{"compound": "SnSi₃", "space_group": "P3m1", "method": "WC", "cell volume per atom [Å3/atom]": 23}
{"compound": "TiSi₃O₈", "space_group": "P3", "system": "pressure: 1.5 GPa", "method": "DFT (r2SCAN)", "cell volume per atom [Å3/atom]": 16}
{"compound": "Cu₂ZnTiS₄", "space_group": "I-42m", "method": "DFT (PBEsol)", "D_calc [g/cc]": 4.170, "mean NN distance [Å]": 2.274, "lattice parameter a [Å]": 5.315, "lattice parameter c [Å]": 10.39, "avg. NN distance at the Ti site (4 neighbors) [Å]": 2.286}
{"compound": "3R-MoS₂", "system": "+2.25% shear deformation between [0001] and [11-20]", "method": "GFN1-xTB (tight binding)", "remark": "doubtful: it relaxed to a cell whose proportions differ from the given one's by over 8%", "directionally averaged hole effective mass (harmonic mean) [mₑ]": 0.990, "strain energy [meV/atom]": 0.252, "shearing stress [GPa]": 0.194, "experimental value": "unstrained MoS2 (2H, P63/mmc): hole mass 0.8 m_e (in the basal plane, 20 K, ARPES)"}
{"compound": "MgCdTe₂", "space_group": "R3m", "method": "PBE+D3(BJ)", "cell volume per atom [Å3/atom]": 34}
{"compound": "CuCrTiTe4", "space_group": "Ima2", "method": "DFT (PBE)", "magnetic moment [μ_B/atom]": 0.4}
{"compound": "Bi₂InGaO₆", "space_group": "P-6m2", "system": "pressure: 4.5 GPa", "method": "PET-OMat-S (machine-learned potential)", "cell volume per atom [Å3/atom]": 14}
{"compound": "Co2NiMn", "space_group": "I4/mmm", "method": "SevenNet-0 (machine-learned potential)", "remark": "doubtful: it relaxed to a cell whose proportions differ from the given one's by over 8%", "frequency of the lowest Γ-point optical mode (negative values denote imaginary frequencies) [cm-1]": 137.2}
{"compound": "Al₂ScN₃", "space_group": "P3m1", "system": "+1.5% [1-100] uniaxial strain", "method": "HSE03", "computed VBM–CBM gap [eV]": 4.1}
{"compound": "AlGa₂N₃", "space_group": "Cc", "system": "-0.5% [100] uniaxial strain", "method": "DFT (PBEsol)", "average electron effective mass [mₑ]": 0.22}
{"compound": "CrW₂CN₂", "space_group": "Amm2", "system": "-0.5% [100] uniaxial strain", "method": "DFT (PBE)", "density of electronic states g(E) within roughly 0.2 eV on either side of the Fermi level [states/eV per atom]": 0.499, "strain energy [meV/atom]": 0.635, "tension-positive uniaxial stress [GPa]": -4.258}
{"compound": "FeAl", "space_group": "Pm-3m", "system": "uniaxial [001] strain of +2%, laterally clamped", "method": "DFT (PBE)", "magnetic moment [μ_B/atom]": 0.4}
{"compound": "NaLiS₂", "space_group": "P-3m1", "method": "DFT (PBEsol)", "cell volume per atom [Å3/atom]": 19}
{"compound": "GeSn₅N₈", "space_group": "Pm", "method": "PBE+D3(BJ)", "cell volume per atom [Å3/atom]": 16}
{"compound": "Fe", "space_group": "Im-3m", "method": "DFT-LDA", "cell volume per atom [Å3/atom]": 10, "experimental value": "volume 11.84 Å³/atom (diffraction)"}
{"compound": "cubic perovskite RbCaF₃", "method": "DFT (r2SCAN)", "remark": "without LO-TO splitting", "ω_max(Γ) [cm-1]": 432}
{"compound": "GaAlO₃", "space_group": "R3c", "method": "HSE06@PBE", "computed VBM–CBM gap [eV]": 5.3, "experimental value": "GaAlO3 (alloy, R-3c): band gap 6.45 eV (film, XPS energy-loss onset)"}
{"compound": "K₂ClBr", "space_group": "P4/mmm", "system": "pressure: 3 GPa", "method": "DFT (PBE)", "average electron effective mass [mₑ]": 0.40}
{"compound": "VMoN₂", "space_group": "P6₃/mmc", "system": "(0001) in-plane biaxial strain of +1.6%", "method": "MACE-MPA-0 (machine-learned potential)", "strain energy [meV/atom]": 9.577, "average in-plane stress (tensile positive) [GPa]": 9.834}
{"compound": "Ta3As5", "space_group": "Pmmm", "method": "DFT (PBE)", "D_calc [g/cc]": 11.02, "mean NN distance [Å]": 2.741, "lattice parameter a [Å]": 3.278, "cell parameter along the b axis [Å]": 4.504, "lattice parameter c [Å]": 9.364, "avg. NN distance at the As site (8 neighbors) [Å]": 2.844}
{"compound": "AlFeP₂S₆", "system": "sheet, -2.4% uniaxial strain along the shortest lattice vector", "method": "DFT (PBEsol)", "magnetic moment [μ_B/atom]": 0.3}
{"compound": "WSe₃", "space_group": "Pbca", "method": "DFT (PBE)", "cell volume per atom [Å3/atom]": 33}
{"compound": "rocksalt SnS", "method": "DFT-LDA", "ΔHf [eV/atom]": -0.5, "experimental value": "SnS (Pnma): formation enthalpy -100 kJ/mol (298 K)"}
{"compound": "PbZnSe2", "space_group": "P-6m2", "method": "DFT-LDA", "remark": "doubtful: the gap is so narrow that the bands may be inverted", "average electron effective mass [mₑ]": 0.11}
{"compound": "Pb₃HgSTe₃", "space_group": "P3m1", "method": "PET-OMat-S (machine-learned potential)", "single-crystal elastic constant C44 [GPa]": 7.16}
{"compound": "Sc₄In₃N₇", "space_group": "C2/m", "system": "-2% [010] uniaxial strain", "method": "optB88-vdW", "directionally averaged hole effective mass (harmonic mean) [mₑ]": 0.476}
{"compound": "TiVO₄", "space_group": "Pnc2", "method": "PET-OMat-S (machine-learned potential)", "frequency of the lowest Γ-point optical mode (negative values denote imaginary frequencies) [cm-1]": -412.9}
{"compound": "polar orthorhombic HfO₂", "space_group": "Pca2₁", "method": "DFT (PBE)", "directionally averaged hole effective mass (harmonic mean) [mₑ]": 1.880}
{"compound": "PVSe₂Te₂", "space_group": "P2/m", "method": "PBE+D3(BJ)", "magnetic moment [μ_B/atom]": 0.0}
{"compound": "ScInAl₂As₄", "space_group": "P4/mmm", "method": "CHGNet 0.3.0 (machine-learned potential)", "cell volume per atom [Å3/atom]": 21}
{"compound": "dhcp Pd", "method": "GFN1-xTB (tight binding)", "cell volume per atom [Å3/atom]": 16, "experimental value": "Pd (Fm-3m): volume 14.75 Å³/atom (diffraction)"}
{"compound": "Sr₈VPt₃O₁₆", "space_group": "I-4", "method": "PBE+U", "magnetic moment [μ_B/atom]": 0.0}